First-principles data

TASK predicts that AuCaSbSr (No. 216) (+0.75% uniaxial strain along [100]) has a calculated energy gap of 1.19 eV. DFT-LDA gives AgGaHP (No. 156) a mean atomic volume of 14.5 Å³/atom. MACE-MPA-0 (machine-learned potential) gives Cu3RhTi4 (No. 99) a lowest ω_opt(Γ) (< 0 if imaginary) of 46.83 cm^-1. GGA-PBEsol gives NiSi3VZr (No. 38) a K_0 of 152 GPa. r²SCAN gives TaPt2 (Cmcm) a first-shell Pt bond distance (max.) of 3.192 Å. GGA-PBEsol gives Au3Ca2Ga (No. 25) (on the lattice of Ba2Au3Ga) a mean nearest-neighbor separation of 2.869 Å and an average distance from the Ca site to its 12 nearest neighbors of 3.452 Å. N12 gives AuCu3InSn (No. 156) a mean atomic volume of 16.1 Å³/atom. GGA-PBEsol predicts that manganese aluminum boride MAB phase (remark: without LO-TO splitting) has an ω_max(Γ) of 924 cm^-1. optB86b-vdW gives CuHf3Ir2 (No. 123) a density of electronic states g(E) within roughly 0.2 eV on either side of the Fermi level of 0.638 states/eV per atom. DFT-LDA predicts that Ir3Rh (No. 123) has a density of electronic states g(E) within roughly 0.2 eV on either side of the Fermi level of 0.979 states/eV per atom and a mean Fermi speed of 5.748 10⁵ m/s. r²SCAN predicts that CuLaS2 (No. 156) (+0.75% shear strain between [0001] and [1-100]) has a lowest ω_opt(Γ) (< 0 if imaginary) of 50.36 cm^-1. HSE03 predicts that MgO4Ru (No. 13) has a mean atomic volume of 10.6 Å³/atom. GW (G0W0 from r2SCAN) gives KN2Ta (No. 122) a calculated energy gap of 3.70 eV. Experimentally, KN2Ta (Pbca) has a band gap of 2.5 eV (powder, diffuse reflectance). SG4 predicts that Ga5InP7Sc (No. 160) has a ΔE_f of -0.37 eV/atom. r²SCAN gives As2B3Sb (No. 115) (on the lattice of B3P2Sb) (remark: without LO-TO splitting) an ω_max(Γ) of 784 cm^-1. GGA-PBEsol predicts that Y2HfO5 (Cmcm) has a lowest ω_opt(Γ) (< 0 if imaginary) of 72.76 cm^-1, an isotropic average of the lattice thermal conductivity tensor at 300 K of 9.398 W/(m·K) and an orientation-averaged phonon thermal conductivity at 300 K for isotopically pure material of 9.413 W/(m·K). HSE predicts that silver gallium selenide (No. 166) (on the lattice of AgAlSe2) has a mean nearest-neighbor separation of 2.484 Å and an average distance from the Ga site to its 6 nearest neighbors of 2.563 Å. HSE predicts that Al2AsGa3Sb4 (No. 44) (-1.5% uniaxial strain along [010]) has an a of 4.287 Å, a cell parameter along the b axis of 4.224 Å, a cell length c of 30.45 Å, a ρ_calc of 4.969 g/cm^3, a mean nearest-neighbor separation of 2.603 Å and a smallest first-neighbour distance of arsenic of 2.523 Å. GGA-PBEsol predicts that Ag3NbSeTe3 (No. 160) has a C13 of 18.45 GPa, a C33 of 40.04 GPa, a C44 of 15.48 GPa, a ν_VRH of 0.284, an aggregate compressional wave velocity V_P of 2.611 km s⁻¹ and an isotropic aggregate V_S of 1.433 km s⁻¹. r²SCAN gives Sr2As (I4/mmm) an a of 4.834 Å, a cell length c of 16.87 Å, a ρ_calc of 4.214 g/cm^3, a mean nearest-neighbor separation of 3.186 Å and a mean nearest-neighbor distance d_NN(Sr) of 3.216 Å. HSE gives As2Ga4PSb (No. 160) a calculated direct gap E_g,dir of 0.368 eV. SevenNet-l3i5 (machine-learned potential) gives ScSeO3Cl (P21/m) a ΔE_f of -1.89 eV/atom. r2SCAN+rVV10 gives cobalt (No. 223) a density of electronic states g(E) within roughly 0.2 eV on either side of the Fermi level of 1.061 states/eV per atom, a spin polarisation of the electronic states near the Fermi level of -75.97 % and a largest local magnetic moment (spin contribution) of 1.988 Bohr magnetons. Measurements on Co (P63/mmc) find an ordered moment of 1.72 μB (for Co, 0 K, neutron diffraction). GGA-PBEsol gives FKO4SZn (No. 15) (remark: without LO-TO splitting) an ω_max(Γ) of 1116 cm^-1. r2SCAN50 gives BrCdSb (No. 11) a calculated energy gap of 3.21 eV. SevenNet-0 (machine-learned potential) predicts that Cu5Pd3 (No. 65) (+2.4% uniaxial strain along [001]) (remark: doubtful: it relaxed to a cell whose proportions differ from the given one's by over 8%) has a lowest ω_opt(Γ) (< 0 if imaginary) of 56.42 cm^-1. PET-MAD-S 1.6 (machine-learned potential) gives Br4Fr2ISb (No. 107) a ΔE_f of -1.44 eV/atom. r²SCAN gives Al3Ru (No. 129) a mean atomic volume of 14.3 Å³/atom. MACE-MPA-0 (machine-learned potential) predicts that MoRu2Ag (P4/mmm) has a lowest ω_opt(Γ) (< 0 if imaginary) of 86.22 cm^-1. r²SCAN gives Co2GaGe (Fm-3m) an a of 5.734 Å, a ρ_calc of 9.166 g/cm^3, a mean nearest-neighbor separation of 2.483 Å, a smallest first-neighbour distance of cobalt of 2.483 Å and a first-shell Co bond distance (max.) of 2.483 Å. r2SCAN-L gives O4WY (No. 65) (remark: doubtful: a missing or small moment may come from starting with too little spin, or none) a density of electronic states g(E) within roughly 0.2 eV on either side of the Fermi level of 0.431 states/eV per atom. HSE gives ordered Si0.5Sn0.5 (No. 69) (-0.8% biaxial strain in the (010) plane) a calculated energy gap of 0.00 eV.